DFT results

Task: estimate the r2SCANh result for SrPbTi2O6 [Imm2].
Answer: calculated energy gap 3.23 eV
Measurements on Pb0.5Sr0.5TiO3 (alloy) find an optical gap of 3.55 eV (film).

Q: What does PBE+D3(BJ) give for PtSe4Zr [P-3m1] (uniaxial ε_[11-20] = -3%, ε⊥ = 0)?
A: The N(E) within ~0.2 eV of EF is 0.185 states/eV per atom, the E_strain is 8.820 meV per atom and the uniaxial normal stress (compression negative) is -4.248 GPa.

Q: What does LDA give for MnPt3 [Pm-3m] (on the lattice of MnCo3) (remark: doubtful)?
A: The Fermi-surface average of vF is 4.201 10⁵ m/s.

Q: What does HSE06@PBE give for Mo2SSe3 [P-3m1]?
A: The calculated smallest direct gap is 1.910 eV.

Task: estimate the PBE result for MoO12W3 [R-3].
Answer: bulk modulus K 172 GPa

Task: estimate the HSE06@PBE result for tetragonal GeO2.
Answer: calculated smallest direct gap 2.958 eV
In the lab, GeO2 (P42/mnm) shows a band gap of 4.6 eV (rutile).

Task: estimate the PBE result for Co2CrFe3O8 [R-3m] (+1.5% biaxial strain in the (0001) plane).
Answer: relative change in the (0001) interplanar spacing -1.201 %

Task: estimate the PET-OMat-S (machine-learned potential) result for GeNi2Si [Pmc21] (-2.4% axial strain in the [100] direction).
Answer: volume per atom 12.9 Å³ per atom

Task: estimate the HSE06@PBE result for Cd10SSe9 [Cm].
Answer: calculated energy gap 1.42 eV

Q: What does PBEsol give for InGaAlN3 [P3m1]?
A: The Voigt–Reuss–Hill shear modulus is 82.35 GPa, the Young's modulus (Voigt–Reuss–Hill average) is 212.4 GPa, the elastic modulus C11 is 297.9 GPa, the elastic modulus C12 is 105.6 GPa and the elastic modulus C13 is 87.07 GPa.

Task: estimate the GLLB-SC result for defect chalcopyrite CdGa2Te4 [I-4] (+1.5% uniaxial strain along [001]).
Answer: calculated smallest direct gap 1.713 eV

Task: estimate the PBE result for InN3Y2 [P-3m1].
Answer: Voigt–Reuss–Hill shear modulus 86.55 GPa, Young's modulus (Voigt–Reuss–Hill average) 219.4 GPa, elastic modulus C11 304.5 GPa, elastic modulus C12 96.12 GPa and elastic modulus C13 80.20 GPa

Q: What does vdW-DF give for MnFe2Co4Ni5 [Pmmm]?
A: The N(E) within ~0.4 eV of EF is 1.003 states/eV per atom, the spin polarization P close to the Fermi level is -18.59 % and the maximum local spin moment is 2.738 μ_B.

Task: estimate the PBEsol result for B2MgMn2 [Cmmm].
Answer: formation energy from the elements -0.34 eV/atom

Q: What does LDA give for Cr5Te8 [P-3m1] (at a pressure of 2 GPa)?
A: The N(E) within ~0.4 eV of EF is 0.520 states/eV per atom, the spin polarization P close to the Fermi level is 53.69 % and the maximum local spin moment is 2.827 μ_B.

Q: What does PBE give for H3ILi4O3 [P21/m]?
A: The bulk modulus K is 19 GPa.

Task: estimate the revPBE result for TlPbI3 [Pm-3m] (remark: without LO-TO splitting).
Answer: highest optical phonon frequency at Γ 50 cm^-1

Task: estimate the PET-MAD-S 1.6 (machine-learned potential) result for SiO2 [P6222].
Answer: volume per atom 13.7 Å³ per atom
In experiments on it, the volume is 13.23 Å³/atom (diffraction).

Q: What does MACE-MPA-0 (machine-learned potential) give for PtRu [R-3m]?
A: The volume per atom is 14.7 Å³ per atom.

Task: estimate the PBEsol result for Na2CO3 [C2/m].
Answer: volume per atom 11.4 Å³ per atom
Experiment gives Na2CO3 (C2/m) a volume of 11.52 Å³/atom (diffraction).

Q: What does r2SCAN give for diamond cubic Si?
A: The volume per atom is 20.2 Å³ per atom.
Experimentally, it has a volume of 20.02 Å³/atom (diffraction).

Q: What does r2SCAN give for melilite-type Ba2Ge2O7Zn?
A: The hole effective mass (harmonic mean over directions) is 3.086 m_0.

Q: What does PBEsol give for ZrO2 [P42/nmc] (-1.6% biaxial strain in the (001) plane)?
A: The volume per atom is 10.8 Å³ per atom.
As measured, unstrained ZrO2 (P42/nmc) has a volume of 11.16 Å³/atom (diffraction).

Task: estimate the r2SCAN result for O8Ti3Zr [P2/m] ((010) in-plane biaxial strain of -3%).
Answer: longest O–X distance (X = first-shell neighbor) 2.062 angstrom and relative change in the (010) interplanar spacing 2.288 %